zinc-blende GaAs (F-43m), +2% biaxial strain in the (001) plane, other dimensions held by SevenNet-0 (machine-learned potential) (remark: without LO-TO splitting) => highest phonon wavenumber at q = 0 (without LO–TO splitting) 210 1/cm [measured: unstrained GaAs (F-43m): highest zone-centre phonon = 267.5 cm⁻¹ (zone-centre TO phonon)]
ZnSiSb2 (R3m) by MACE-MPA-0 (machine-learned potential) (remark: without LO-TO splitting) => highest phonon wavenumber at q = 0 (without LO–TO splitting) 333 1/cm
ordered GaTe0.5Se0.5 (R3m) by PBE+D4 (remark: without LO-TO splitting) => highest phonon wavenumber at q = 0 (without LO–TO splitting) 290 1/cm
ZrHfGe2O8 (I-4) by MACE-MPA-0 (machine-learned potential) (remark: without LO-TO splitting) => highest phonon wavenumber at q = 0 (without LO–TO splitting) 729 1/cm
antiperovskite PbCa3O, +2% uniaxial strain along [110] by MACE-MPA-0 (machine-learned potential) (remark: without LO-TO splitting) => highest phonon wavenumber at q = 0 (without LO–TO splitting) 257 1/cm
IrLi8O6 (P63cm) by MACE-MPA-0 (machine-learned potential) (remark: without LO-TO splitting) => highest phonon wavenumber at q = 0 (without LO–TO splitting) 699 1/cm
ordered GaP0.5As0.5 (P3m1) by MACE-MPA-0 (machine-learned potential) (remark: without LO-TO splitting) => highest phonon wavenumber at q = 0 (without LO–TO splitting) 325 1/cm
B2 TiRu (Pm-3m), +1.6% biaxial strain in the (110) plane, other dimensions held by PBEsol (remark: without LO-TO splitting) => highest phonon wavenumber at q = 0 (without LO–TO splitting) 217 1/cm
Cd2ZnSe2Te (P3m1) by PBE (remark: without LO-TO splitting) => highest phonon wavenumber at q = 0 (without LO–TO splitting) 205 1/cm
rock-salt HfN by SevenNet-0 (machine-learned potential) (remark: without LO-TO splitting) => highest phonon wavenumber at q = 0 (without LO–TO splitting) 346 1/cm
Mo2WSi6 (C222), -1% uniaxial strain along [100] by PBEsol (remark: without LO-TO splitting) => highest phonon wavenumber at q = 0 (without LO–TO splitting) 422 1/cm
TaAlN (P4/nmm) by PBEsol (remark: without LO-TO splitting) => highest phonon wavenumber at q = 0 (without LO–TO splitting) 637 1/cm
trigonal Te, +1.6% uniaxial strain along [1-100] by revPBE (remark: doubtful: the differences between the cells may be largely numerical noise or rounding; without LO-TO splitting) => highest phonon wavenumber at q = 0 (without LO–TO splitting) 138 1/cm [measured: unstrained Te (P3221): highest zone-centre phonon = 141 cm⁻¹ (Raman at room temperature)]
AlGaCu2Te4 (I-4) by PET-OMat-S+D3(BJ) (machine-learned potential) (remark: without LO-TO splitting) => highest phonon wavenumber at q = 0 (without LO–TO splitting) 311 1/cm
B2 FeTi, +3.6% biaxial strain in the (001) plane by AM05 (remark: without LO-TO splitting) => highest phonon wavenumber at q = 0 (without LO–TO splitting) 224 1/cm
ScInO3 (R3c) by PBE (remark: without LO-TO splitting) => highest phonon wavenumber at q = 0 (without LO–TO splitting) 606 1/cm